| Compound | Symmetry | Case | Functional | Remark | Result | experiment |
|---|---|---|---|---|---|---|
| NiAs-type AlAs | P63/mmc, hexagonal | -2% uniaxial strain parallel to [0001] | TPSS | - | V/N 18 A^3/atom | unstrained AlAs (F-43m): volume = 22.67 Å³/atom (diffraction) |
| AlB2-type HfB2 | - | +1% uniaxial strain parallel to [0001] | r²SCAN | - | theoretical E_gap 0.0 eV | unstrained HfB2 (P6/mmm): band gap = 0 eV (a metal, no gap) |
| Mn3FeHg2Al2 | Fmmm, orthorhombic | - | PBEsol | - | V/N 14 A^3/atom | - |
| Ti2Au2Al3Ga | Fmmm | - | OFR2 | doubtful: it includes the strain energy of another functional's geometry | formation energy -0.5 eV per atom | - |
| Fe2CoNi | P-6m2, hexagonal | - | LDA | doubtful: it includes the strain energy of another functional's geometry | formation energy 0.1 eV per atom | - |
| PdPt2SbTe | P21/m, monoclinic | - | r²SCAN | - | formation energy -0.3 eV per atom | - |
| Ag4SnGeSe2Te4 | Cm, monoclinic | - | PBEsol | - | V/N 29 A^3/atom | - |
| Ba5YC6 | C2/m, monoclinic | using the Ba5YO6 cell parameters | PBEsol | - | density of states N(E) averaged over approximately E_F ± 0.4 eV 1.028 states/eV per atom | - |
| Li3NbO4 | I-42m, tetragonal | - | MACE-MPA-0+D3(BJ) (machine-learned potential) | - | V/N 11 A^3/atom | Li3NbO4 (C2/m): volume = 9.39 Å³/atom (20 K, diffraction) |
| KReF6 | Fm-3m, cubic | +2% uniaxial strain parallel to [110] | PET-OMat-S (machine-learned potential) | - | V/N 24 A^3/atom | - |
| Sc4RhNi2Ga | R-3m, rhombohedral | - | MACE-MPA-0 (machine-learned potential) | without LO-TO splitting | ω_max(Γ) 221 cm⁻¹ | - |
| V2RuNi2Si4 | P3m1, trigonal | - | LDA | - | theoretical E_gap 0.0 eV | - |
| Na2ZnSnSe4 | I-42m | at 4 GPa | GW (G0W0 from r²SCAN) | - | theoretical lowest direct band-gap energy E_dir 3.045 eV | - |
| VRuNiSi3 | R3m | - | PET-OMat-S (machine-learned potential) | - | V/N 14 A^3/atom | - |
| NbW3S5Te3 | P3m1, trigonal | - | HSE06+D3(BJ) | - | density of states N(E) averaged over approximately E_F ± 0.4 eV 0.213 states/eV per atom | - |
| Fe2Pd12ZnHg | I4/mmm, tetragonal | AFM, alternating (101) planes | r²SCAN | - | net magnetization 0.0 μB/atom | - |
| Ga3PAsSb | P3m1, trigonal | P3m1 ordering, 17% unlike pairs | HSE06 | - | theoretical E_gap 0.2 eV | - |
| Nb4Pb4BiSb3 | I4mm, tetragonal | - | PET-OMat-S (machine-learned potential) | - | compression modulus 89 GPa | - |
| BiSeBr | P3m1, trigonal | - | r²SCAN+rVV10 | - | theoretical E_gap 1.5 eV | BiSeBr (Pnma): optical gap = 1.54 eV (light polarised E perpendicular to c) |
| TaMoCo5Cu | P4/mmm, tetragonal | - | MACE-MPA-0 (machine-learned potential) | - | modulus of rigidity (Hill average) 109.9 GPa; Hill Young's modulus E_H 284.1 GPa; C11 338.4 GPa; C12 151.1 GPa; C13 183.9 GPa; C33 339.0 GPa | - |
| BaCdO2 | P3121, trigonal | - | PBEsol | - | conduction-band effective mass 0.40 m0 | - |
| Ti4CdSiC2 | P-6m2, hexagonal | - | HSE06 | without LO-TO splitting | ω_max(Γ) 656 cm⁻¹ | - |
| LuGa3C3 | Cc | - | r²SCAN+SOC | doubtful: it includes the strain energy of another functional's geometry | formation energy 0.2 eV per atom | - |
| RuBi4Br2 | I4/m | +3% biaxial strain in the (110) plane | rev-vdW-DF2 | doubtful: the cells may differ in a second way, such as a distortion that only some of them made, so their differences needn't come from the stated change | hole effective mass m_h* harmonically averaged over directions 2.890 m0; ΔE vs. the undeformed cell 5.612 meV/atom; direction-averaged in-plane stress σ_ip (positive for tension) 1.106 GPa | - |